First-principles data

Crystal & Space group & System & Method & Result & measured \\
\hline
Fe₃Ni₂ & C2/m & - & optB86b-vdW & density of states within about 0.2 eV of the Fermi level 1.164 states/eV per atom; spin polarisation near the Fermi level -37.84 %; largest spin moment on one atom 2.469 μB & Fe0.6Ni0.4 (alloy, Fm-3m): ordered moment = 2.44 μB (polycrystal, for Fe, 298 K, disordered, neutron scattering) \\
NbZnIn₂ & P4/mmm & - & PBEsol & resistivity at 300 K 41.5 μΩ cm & - \\
Mg₃BN₃ (magnesium boron nitride) & P4/mmm & - & PET-OMat-S (machine-learned potential) & volume 10.9 Å³/atom & Mg3BN3 (P63/mmc): volume = 12.46 Å³/atom (diffraction) \\
Mo & Im-3m & -1.6% biaxial strain in the (110) plane & r2SCAN+D3(BJ) & volume 15.1 Å³/atom & unstrained Mo (Im-3m): volume = 15.57 Å³/atom (diffraction) \\